BaLaTiNbO₆ (space group P4̄3m), double counting: following, bands: r2scan, kelvin: 600 by r²SCAN+DMFT at 600 K, paramagnetic → paramagnet's gap by DMFT 0.0 eV, mass enhancement by DMFT 1.30, electronic heat capacity coefficient γ by DMFT, per formula unit 11.7 mJ/(mol K²), paramagnet's largest lasting local moment along one axis by DMFT 0.30 μB, largest instantaneous local moment along one axis by DMFT 1.53 μB
Fe₃WO₆ (space group Ia3̄) by r²SCAN+U → volume 11 Å³ per atom
Cr₂SiO₄ (space group Fddd) by r²SCAN+U → volume 11 Å³ per atom; vs expt.: volume 10.89 Å³/atom (diffraction)
YCoHfN₃ (space group R3m) by r²SCANh → volume 13 Å³ per atom
Ti₄CoIr (space group C2/m) by r2SCAN → formation energy -0.5 eV per atom
AgBiS (1 0 2) surface (space group Pnma) by r²SCAN+rVV10 → surface energy 0.5 J/m²
CaSb4Te4 (space group P-3m1) by r²SCAN+rVV10 → magnetic moment 0.0 μB per atom
Ga2HfTaN5 (space group Pmn21) by r2SCAN → formation energy -1.0 eV per atom
BaCr₂Te₄ (space group Pnma) by r²SCAN+rVV10 → formation energy -0.9 eV per atom
Ni3GaSi2 (space group P6/mmm), (0001) surface, no spin by r2SCAN → surface energy 1.8 J/m²
Y₂ScZrO₅N (space group P31m) by r2SCAN → density 4.95 g/cm³, energy above competing phases 16 meV/atom, cohesive energy 7.20 eV/atom
YAl3N4 (space group P3m1) by r2SCAN → formation energy -1.5 eV per atom
MnSc₂In₂Al₃O₁₂ (space group P6̄m2) by r2SCAN → gain of the lowest order found, collinear or not, over the try's own 14.8 meV per magnetic atom, gain of a non-collinear order with the crystal held 16.2 meV per magnetic atom, angle between the nearest spins that lie on no one line 120 °, gain of a non-collinear order over the lowest collinear one 14.8 meV per magnetic atom, gain of a non-coplanar order over the lowest flat or collinear one 0.0 meV per magnetic atom, lead of the lowest order, collinear or not, over parallel spins 162 meV per magnetic atom
ordered Ga₀.₅Al₁.₅Te₃ (space group C2/m), non-spin-polarized by r²SCAN+rVV10 → formation energy -0.4 eV per atom
YTi₄N₅ (space group P6₃/mmc) by r2SCAN → density 5.64 g/cm³, energy above competing phases 145 meV/atom, cohesive energy 6.48 eV/atom, states at Fermi level 0.11 per eV per atom
TaCo₂As₃ (space group Pn3̄m) by r²SCAN+rVV10 → density 9.42 g/cm³, energy above competing phases 280 meV/atom, cohesive energy 4.69 eV/atom, states at Fermi level 0.89 per eV per atom